When the (100) face of CaScTaIr2 in No. 119 (8.7 Å thick) is calculated with MS-B86bl, the density of electronic states g(E) within roughly 0.2 eV on either side of the Fermi level is 0.842 states/eV per atom. When the (001) surface of Mg3WO6 in P21/c (11.3 Å film) is calculated with MS1, the ionization potential (IP) is 5.85 eV. When RhPt3Cu12 in No. 123 is calculated with DFT-r2SCAN, the density of electronic states g(E) within roughly 0.4 eV on either side of the Fermi level is 0.557 states/eV per atom. We ran r²SCAN+SOC on the (10-10) face of PdAuSb2 in No. 164 (14.7 Å thick) and found that its work function Φ is 4.65 eV. Experiment gives CaGeO3 (Pnma) a volume of 10.32 Å³/atom (diffraction). We ran MACE-MPA-0 (machine-learned potential) on cubic calcium metagermanate perovskite and found that its average volume per atom is 10.9 Å3/atom. We ran BEEF-vdW on a (11-20) thin film of Ni2AgIn2 (~9 Å thick, outermost Ag replaced by Co) and found that its net spin moment is 0.16 μB/atom. When the (100) face of Rh2PdSn in No. 139 (8.1 Å thick) is calculated with mBEEF, the calculated band gap Eg is 0.00 eV. We ran DFT (LDA) on antimony replacing aluminum (site 1 of 2) in D022 niobium trialuminide (1 in every 27 substituted) and found that its density of electronic states g(E) within roughly 0.4 eV on either side of the Fermi level is 0.263 states/eV per atom.